SrAg2 (space group P6/mmm) / r2SCAN+rVV10 / volume per atom 25.9 Å3/atom; vs expt.: SrAg2 (Imma): volume 25.57 Å³/atom (diffraction)
Nb2O3BrCl3 (space group #33) / r²SCAN / volume per atom 24.7 Å3/atom
CuAlAsI (space group Pmm2) / HSE / volume per atom 26.4 Å3/atom
Tc4ZrSc (space group #186) / r²SCAN / volume per atom 16.9 Å3/atom
CaPb4O5 (space group I4/m) / r²SCAN / volume per atom 18.5 Å3/atom
Ru2NbTb (space group #225) / r²SCAN / volume per atom 17.4 Å3/atom
diplatinum silicide (space group #225) / r2SCAN+rVV10 / volume per atom 15.3 Å3/atom; vs expt.: Pt2Si (I4/mmm): volume 15.49 Å³/atom (diffraction)
TiLuO3 (space group #62) / r2SCAN+U / volume per atom 11.3 Å3/atom
tantalum monophosphide (space group #187) / r²SCAN / volume per atom 15.8 Å3/atom
SnHgK2Se4 (space group #121) / r2SCAN+rVV10 / volume per atom 28.0 Å3/atom; vs expt.: volume 28.27 Å³/atom (diffraction)
Al3Re6VTi2 (space group #71) / r²SCAN / volume per atom 14.4 Å3/atom
zirconium monosilicide (space group #225) / r2SCAN+rVV10 / volume per atom 19.6 Å3/atom; vs expt.: ZrSi (Cmcm): volume 17.49 Å³/atom (diffraction)
LiReO4 (space group I41/a) / r²SCAN / volume per atom 12.6 Å3/atom; vs expt.: LiReO4 (P-1): volume 14.47 Å³/atom (diffraction)
sodium hexachloroplumbate(IV) (space group #149) / r²SCAN / volume per atom 27.3 Å3/atom
NaMgH3 (space group Pnma) / r²SCAN / volume per atom 11.0 Å3/atom; vs expt.: volume 11.39 Å³/atom (diffraction)
sodium yttrium diphosphate (space group #4) / r²SCAN / volume per atom 14.6 Å3/atom
SrAuSb (space group P-6m2) / GGA-PBE / volume per atom 29.3 Å3/atom; vs expt.: SrAuSb (P63/mmc): volume 27.40 Å³/atom (diffraction)
Pb2Mg2Ba (space group #129) / r2SCAN+rVV10 / volume per atom 30.0 Å3/atom; vs expt.: volume 30.27 Å³/atom (diffraction)
potassium iododichloride (space group #166) / r²SCAN / volume per atom 32.6 Å3/atom; vs expt.: KICl2 (P21/c): volume 33.47 Å³/atom (diffraction)
GeBrCl (space group #6) / optB86b-vdW / volume per atom 27.9 Å3/atom
Pb2K2O3 (space group #199) / r²SCAN / volume per atom 21.5 Å3/atom; vs expt.: volume 21.31 Å³/atom (diffraction)
TiCu4In (space group F-43m) / GGA-PBE / volume per atom 14.3 Å3/atom
NaYBr4 (space group P2/c) / r²SCAN / volume per atom 32.5 Å3/atom
SrPbSn (space group C2/m) / r²SCAN / volume per atom 33.4 Å3/atom